Simulation summary

Ti2Rh2CoCuAl2 [P-4m2] by DFT (LDA) => magnetization M 0.11 Bohr magnetons per atom
Be5Fe [F-43m], no spin by DFT-r2SCAN => theoretical electronic band gap 0.00 eV
LuScTa2O8 [P2] by DFT-r2SCAN => minimum first-shell distance around Sc 2.111 Å, maximum first-shell bond length around scandium 2.202 Å
CoNiAu$_{2}$Sn$_{8}$ [Fmmm] by MACE-MPA-0 (machine-learned potential) => atomic volume 23.4 Å3/atom
TaMoCo$_{2}$ [P2$_{1}$/m] by DFT-r2SCAN => density ρ 12.29 g/cm^3, ⟨d$_{NN}$⟩ 2.502 Å, a 5.088 Å, unit-cell parameter b 4.311 Å, c 5.384 Å, interaxial angle β in the conventional cell 115.4 °
BaZrN$_{2}$ [P4/nmm], +3% strain applied along the [001] axis by DFT-HSE06 => atomic volume 18.3 Å3/atom
orthorhombic Ru<sub>2</sub>TbCP [Cmcm] by SevenNet-0 (machine-learned potential) => enthalpy of formation -0.72 eV per atom
Mg$_{2}$RuH$_{6}$ [Fm-3m], -2% strain applied along the [111] axis by B1WC => theoretical min. direct gap 4.413 eV
NpAsSe [P4/nmm] by OFR2 => atomic volume 21.9 Å3/atom
SrAu$_{2}$P$_{2}$ [I4/mmm], at the lattice parameters of SrNi$_{2}$P$_{2}$ by DFT-HSE06 => theoretical electronic band gap 0.00 eV
Lu4Sc2IrO12 [P1] by DFT-PBEsol => atomic volume 12.1 Å3/atom
Co$_{5}$Ru$_{2}$ [C2/m] by DFT-PBEsol => theoretical electronic band gap 0.00 eV
CeNi [Cmcm], +1% strain applied along the [010] axis by HISS => theoretical electronic band gap 0.00 eV [experiment: unstrained CeNi (Cmcm): band gap 0 eV (a metal, no gap)]
BaSnS$_{3}$ [Cmcm] by PET-MAD-S 1.6 (machine-learned potential) (remark: doubtful: the cell is unstable against strain in DFT) => bulk elastic modulus 59 GPa
Y3MoO6 [R-3] by DFT-PBEsol (remark: doubtful: a missing or small moment may come from starting with too little spin, or none) => atomic volume 12.9 Å3/atom
BiNSe2F6 [Cmmm] by DFT (LDA) (remark: doubtful: it relaxed to a cell whose proportions differ from the given one's by over 8%) => atomic volume 15.8 Å3/atom